Calculated properties

formula & space group & case & method & remark & result & lab value \\
\hline
monoclinic Ge$_{4}$Si$_{3}$C & Pm & -3.6% biaxial strain parallel to (100), zero out-of-plane strain & SCAN & - & density of electronic states g(E) within roughly 0.2 eV on either side of the Fermi level 0.130 states/eV per atom & - \\
rhombohedral Bi$_{2}$Te$_{3}$ & - & -1.5% strain applied along the [11-20] axis & HSE06+D3(BJ) & without LO-TO splitting & top zone-centre optical mode 155 cm⁻¹ & unstrained Bi2Te3 (tetradymite, R-3m): highest zone-centre phonon = 134 cm⁻¹ (Raman spectroscopy) \\
cubic NbV$_{3}$C$_{4}$ & Pm-3m & - & r²SCAN & - & frequency of the lowest Γ-point optical mode (negative values denote imaginary frequencies) 211.3 cm⁻¹ & - \\
IrSF & P3m1 & - & r2SCAN+SOC & - & computed E$_{g}$ 1.2 eV & - \\
tetragonal TaAl$_{2}$Cu & P4/mmm & - & GGA-PBEsol & - & density of electronic states g(E) within roughly 0.2 eV on either side of the Fermi level 0.259 states/eV per atom; average v$_{F}$ 6.501 10⁵ m/s; G$_{VRH}$ 93.70 GPa; Hill-averaged Young's modulus 233.7 GPa; c$_{11}$ 257.9 GPa; c$_{12}$ 106.7 GPa & - \\
NaZnAsO4 & I-4 & -1% uniaxial strain along [100] & HSEsol & - & computed E$_{g}$ (direct) 5.147 eV & - \\
rhombohedral MgZn$_{4}$S$_{4}$Te & R3m & lattice fixed to that of CdZn$_{4}$S$_{4}$Te & HSEsol+SOC & - & computed E$_{g}$ 0.7 eV & - \\
hexagonal ordered Si$_{0.5}$Sn$_{0.5}$ & P-6m2 & biaxially strained by +1% in the (0001) plane & GFN1-xTB (tight binding) & - & cell volume per atom 27 Å³ per atom & - \\
Cu3Au-type TiIr$_{3}$ & - & - & HISS+SOC & - & cell volume per atom 14 Å³ per atom & volume = 14.21 Å³/atom (diffraction) \\
tetragonal BaAuZnGe$_{2}$ & I4mm & - & HSE & - & cell volume per atom 23 Å³ per atom & - \\
trigonal ordered Cd$_{0.2}$Zn$_{0.8}$Te & P3m1 & - & DFT-LDA & doubtful: it includes the strain energy of another functional's geometry & formation energy per atom -0.4 eV atom⁻¹ & - \\
rhombohedral SnHgS$_{2}$ & R3m & - & PET-MAD-S 1.6 (machine-learned potential) & - & G$_{VRH}$ 10.85 GPa; Hill-averaged Young's modulus 29.39 GPa; Poisson's ratio ν$_{H}$ in the Hill approximation 0.355; aggregate compressional wave velocity V$_{P}$ 2.840 km/s; polycrystalline transverse sound velocity 1.347 km/s; elastic Debye temperature θ$_{D}$ 151.1 K & - \\